DFT results

Experiment gives PbHfO3 (perovskite, Pbam) a band gap of 3.4 eV (optical measurement). With PBEsol, we obtain for cubic lead hafnate a calculated smallest direct gap of 2.374 eV.
With PBE, we obtain for Pt1 Ru1 Si2 Zr1 in #119 (fixed ZrRuNiSi2 cell) a mean distance to the nearest neighbour of 2.433 Å and a mean distance from the Pt site to its 4 nearest neighbours of 2.356 Å.
Calculations on Mg2 O3 Zn1 in #164 (-2% uniaxial strain parallel to [0001]) with GW (G0W0 from PBE) yield a calculated smallest direct gap of 5.277 eV.
Calculations on Pb2MoO5 (dilead molybdate) in #12 (+2% uniaxial strain parallel to [100]) with PET-MAD-S 1.6 (machine-learned potential) yield an energy relative to the unstrained cell of 1.111 meV/atom and a uniaxial stress, positive in tension of 0.997 GPa.
Calculations on Ga1 In2 N5 Sc2 in #160 (+1% (0001) biaxial strain, out-of-plane dimension fixed) with PBEsol yield a mean electron effective mass of 0.34 m_e.
Calculations on ordered Mg0.5Zn0.5O in #141 (+1% uniaxial deformation along [100], cell otherwise fixed) with PBEsol yield a lowest optical phonon at the zone centre (negative if imaginary) of 152.1 cm⁻¹, a mean electronic relative permittivity of 4.214 and a long-wavelength refractive index (mean over directions) of 2.053.
With r²SCAN, we obtain for Ga1 Mg1 O4 Sc1 in #160 (+3% (0001) biaxial strain, out-of-plane dimension fixed) a hole mass (harmonic mean over directions) of 1.478 m_e, an energy relative to the unstrained cell of 23.20 meV/atom and a mean in-plane stress, positive in tension of 10.64 GPa.
Calculations on ordered Sn0.5Ge0.5N in #160 with PBE yield a density of 5.085 g/cm³, a mean distance to the nearest neighbour of 1.969 Å, a lattice constant a of 3.200 Å and a mean distance from the Sn site to its 4 nearest neighbours of 2.450 Å.
With r²SCAN, we obtain for ordered CoS0.5Se0.5 in #99 a density of states within about 0.2 eV of the Fermi level of 0.845 states/eV per atom, a mean Fermi velocity of 2.937 10⁵ m/s, a spin polarisation near the Fermi level of 50.34 % and a largest spin moment on one atom of 0.449 μB.
With PBE, we obtain for H2 In1 K1 O2 in #6 (remark: doubtful: it includes the strain energy of another functional's geometry) a formation energy of -1.0 eV/atom.
Calculations on Ge2S3Se in P3m1 (on the lattice of Sn2S3Se) with HSEsol (remark: doubtful: the step to a band edge, which was taken from another method's bands, may not hold here) yield a calculated smallest direct gap of 0.853 eV.
With HSE06@PBE, we obtain for a 2D sheet of AlCl3 (aluminum chloride) a calculated smallest direct gap of 7.014 eV.
Calculations on ordered Sn0.4Si0.1Ge0.5 in #44 (+3% isotropic strain within the (001) plane) with r²SCAN yield a lattice constant a of 4.374 Å, a lattice constant b of 4.378 Å, a lattice constant c of 29.46 Å, a density of 5.099 g/cm³, a mean distance to the nearest neighbour of 2.602 Å and a shortest distance from Sn to its first shell of neighbours of 2.631 Å.
With PET-OMat-S (machine-learned potential), we obtain for Ag5 Pd3 in #139 a volume of 17 Å³/atom.
Calculations on Cu2 K3 O2 Rb3 in #115 with PBE yield a formation energy of -0.4 eV/atom.
With PBEsol, we obtain for O4 Ti1 W1 in #113 (+3% isotropic strain within the (001) plane) a volume of 11 Å³/atom.